Simulation summary

Within HSE06, Mg3Cd3Se4Te2 (space group P3m1) is found to have a computed maximum bandgap in the neighbourhood of the Fermi energy of 1.419 eV and a computed E_LUMO − E_HOMO of 1.419 eV.
Within GAM, ZnInF5 (space group C2/c) is found to have a computed maximum bandgap in the neighbourhood of the Fermi energy of 3.877 eV and a computed E_LUMO − E_HOMO of 3.877 eV.
Within DD-r²SCANH, the neutral Li vacancy in Li2ZnGeO4 (lithium zinc orthogermanate) (space group Pmn2_1) (32-atom supercell) is found to have a computed maximum bandgap in the neighbourhood of the Fermi energy of 4.075 eV, a computed E_LUMO − E_HOMO of 2.163 eV, a cell spin magnetic moment of 1 μ_B and a maximum local spin moment of 0.719 μ_B.
Within r²SCAN0, substitutional Se on the Te site (next to 3 Sc) in Sc2GeSb2Te7 (space group P-3m1) (sublattice concentration 1/21) is found to have a computed maximum bandgap in the neighbourhood of the Fermi energy of 1.283 eV and a computed E_LUMO − E_HOMO of 1.283 eV.
Within WC, substitutional Tl on the Sn site in Sn2TiO4 (space group P4_2/mbc) (sublattice concentration 1/8) is found to have a computed maximum bandgap in the neighbourhood of the Fermi energy of 0.715 eV and a computed E_LUMO − E_HOMO of 0.000 eV. In experiments on undoped Sn2TiO4 (P42/mbc), the band gap is 1.5 eV (powder, surface photovoltage spectroscopy).
HfO2 (hafnium(IV) oxide) (space group Pca2_1) was studied in DD-r²SCANH, where its computed maximum bandgap in the neighbourhood of the Fermi energy equals 6.877 eV and its computed E_LUMO − E_HOMO equals 6.877 eV. As measured, HfO2 (monoclinic, P21/c) has a band gap of 5.8 eV.
Substitutional Lu on the Ba site in BaHSI (space group P6_3mc) (sublattice concentration 1/8) was studied in HSE06, where its computed maximum bandgap in the neighbourhood of the Fermi energy equals 3.893 eV and its computed E_LUMO − E_HOMO equals 0.000 eV.
Within r²SCAN, a neutral interstitial F atom in GaAl6P6As (space group R3m) (42-atom supercell) is found to have a computed maximum bandgap in the neighbourhood of the Fermi energy of 1.696 eV and a computed E_LUMO − E_HOMO of 0.000 eV.
As substituting for N in CaBe2N2 (space group I4/mcm) (1 in 16) was studied in r²SCAN, where its computed maximum bandgap in the neighbourhood of the Fermi energy equals 2.316 eV and its computed E_LUMO − E_HOMO equals 2.316 eV.
Substitutional Sb on the Se site (site 1 of 3) in wurtz-stannite MgCu2SiSe4 (sublattice concentration 1/16) was studied in HSE06, where its computed maximum bandgap in the neighbourhood of the Fermi energy equals 0.824 eV, its computed E_LUMO − E_HOMO equals 0.566 eV, its cell spin magnetic moment equals 1 μ_B and its maximum local spin moment equals 0.220 μ_B.
Substitutional N on the O site (next to 2 Al and 2 Ga) in CuGa3Al2O8 (space group Imm2) (sublattice concentration 1/16) was studied in r²SCAN+rVV10, where its computed maximum bandgap in the neighbourhood of the Fermi energy equals 0.893 eV and its computed E_LUMO − E_HOMO equals 0.000 eV.
Ag substituting for Cu (site 2 of 2) in Cu3VS2Te2 (space group Cmm2) (1 in 12) was studied in HSE06, where its computed maximum bandgap in the neighbourhood of the Fermi energy equals 1.300 eV and its computed E_LUMO − E_HOMO equals 1.300 eV.
Pb7SSe2Te4 (space group P1) was studied in HSE06, where its computed maximum bandgap in the neighbourhood of the Fermi energy equals 0.739 eV and its computed E_LUMO − E_HOMO equals 0.739 eV.
Substitutional Al on the Ni site in NiTa2O6 (nickel tantalate) (space group P4_2/mnm) (sublattice concentration 1/4) was studied in GAM, where its computed maximum bandgap in the neighbourhood of the Fermi energy equals 0.586 eV and its computed E_LUMO − E_HOMO equals 0.000 eV.
The neutral Se vacancy (next to 2 Cd and 2 Zn) in Cd3Zn4Se7 (space group R3) (28-atom supercell) was studied in r²SCAN, where its computed maximum bandgap in the neighbourhood of the Fermi energy equals 1.778 eV and its computed E_LUMO − E_HOMO equals 1.778 eV.
Within LDA, sodalite-type C4A3 is found to have a computed maximum bandgap in the neighbourhood of the Fermi energy of 3.861 eV and a computed E_LUMO − E_HOMO of 3.861 eV.
Within HSE06, Ni substituting for P (site 2 of 2) in CdP2 (space group Pna21) (1 in 16) (remark: doubtful: the run may have ended in a false, metastable or unconverged electronic or spin state) is found to have a computed maximum bandgap in the neighbourhood of the Fermi energy of 0.619 eV, a computed E_LUMO − E_HOMO of 0.000 eV, a cell spin magnetic moment of 0.000 μ_B and a maximum local spin moment of 0.000 μ_B. In the lab, undoped CdP2 (phase not stated) shows a band gap of 1.93 eV (approximate).
Within HSE06, substitutional Bi on the Se site (site 3 of 3) in BaSe3 (barium triselenide) (space group Pc) (sublattice concentration 1/24) is found to have a computed maximum bandgap in the neighbourhood of the Fermi energy of 0.846 eV and a computed E_LUMO − E_HOMO of 0.000 eV. When undoped BaSe3 (P-421m) is measured, the band gap is 1.6 eV (powder, optical absorption edge).
Substitutional Zn on the Ag site (site 1 of 2) in Ag2HgBr2I2 (space group C2) (sublattice concentration 1/10) was studied in BEEF-vdW, where its computed maximum bandgap in the neighbourhood of the Fermi energy equals 1.135 eV and its computed E_LUMO − E_HOMO equals 0.000 eV.
Re substituting for Mg in Mg2C3 (space group Pnnm) (4.17% Re) was studied in GGA-PBEsol (remark: doubtful), where its computed maximum bandgap in the neighbourhood of the Fermi energy equals 0.265 eV.
Within HSE06, substitutional P on the Sb site (next to 2 Al and 2 Ga) in Ga5AlAs4Sb2 (space group Pmm2) (doped with 12.5% phosphorus) is found to have a computed maximum bandgap in the neighbourhood of the Fermi energy of 1.036 eV and a computed E_LUMO − E_HOMO of 1.036 eV.
Within GGA-PBEsol, substitutional C on the B site in chalcopyrite CuBS2 (sublattice concentration 1/10) is found to have a computed maximum bandgap in the neighbourhood of the Fermi energy of 1.101 eV and a computed E_LUMO − E_HOMO of 0.057 eV. As measured, CuBS2 (I-42d) has an optical gap of 3.61 eV (at an unstated temperature, by diffuse reflectance, on a powder).
Within DD-PBE0, substitutional B on the C site in BaCN2 (barium carbodiimide) (space group R-3c) (sublattice concentration 1/12) (remark: doubtful) is found to have a computed maximum bandgap in the neighbourhood of the Fermi energy of 2.899 eV.
Neutral Ga on the In site (site 1 of 2) in ScIn4GaN6 (space group P3) (36-atom supercell) was studied in HSEsol, where its computed maximum bandgap in the neighbourhood of the Fermi energy equals 1.879 eV and its computed E_LUMO − E_HOMO equals 1.879 eV.
Within TPSS, a neutral Se-on-Hg antisite in Cd2Hg2SeTe3 (space group Amm2) (32-atom cell) is found to have a computed maximum bandgap in the neighbourhood of the Fermi energy of 0.358 eV and a computed E_LUMO − E_HOMO of 0.358 eV.
Within evGW0@r²SCAN, InGa2P3 (space group C2) (remark: doubtful: the k-mesh, or the interpolation on it, may be too coarse) is found to have a computed maximum bandgap in the neighbourhood of the Fermi energy of 1.953 eV and a computed E_LUMO − E_HOMO of 1.953 eV.
Within HSE06, a neutral interstitial Li atom in Sn3Br2I4 (space group P-3m1) (36-atom supercell) is found to have a computed maximum bandgap in the neighbourhood of the Fermi energy of 2.241 eV and a computed E_LUMO − E_HOMO of 0.000 eV.
Within mBEEF, substitutional Ga on the Sn site in Cs2Au2SnS4 (space group C2/c) (sublattice concentration 1/4) is found to have a computed maximum bandgap in the neighbourhood of the Fermi energy of 1.553 eV and a computed E_LUMO − E_HOMO of 0.781 eV.
PtSnS (space group Pca2_1) was studied in GW (G0W0@r²SCAN), where its computed maximum bandgap in the neighbourhood of the Fermi energy equals 1.200 eV and its computed E_LUMO − E_HOMO equals 1.200 eV.
Within GGA-PBEsol, Pb substituting for In in AgInHfS4 (space group Imma) (1 in 4) is found to have a computed maximum bandgap in the neighbourhood of the Fermi energy of 0.699 eV and a computed E_LUMO − E_HOMO of 0.000 eV.
Within HSE06, substitutional Te on the P site in GaAl2PSb2 (space group Cm) (sublattice concentration 1/6) is found to have a computed maximum bandgap in the neighbourhood of the Fermi energy of 1.344 eV and a computed E_LUMO − E_HOMO of 0.000 eV.
InO (indium(II) oxide) (space group I4/mmm) was studied in HSE06, where its computed maximum bandgap in the neighbourhood of the Fermi energy equals 1.610 eV and its computed E_LUMO − E_HOMO equals 1.610 eV.